DFT results

Within HSE06 hybrid DFT, molybdenum triboride (#166) (+2.4% biaxial strain in the (0001) plane) is found to have a calculated band-gap energy of 0.00 eV.
zincblende aluminium nitride was studied in PET-OMAD-S (machine-learned potential), where its volume equals 10.5 Å³/atom. Experimentally, AlN (P63mc) has a volume of 10.43 Å³/atom (diffraction).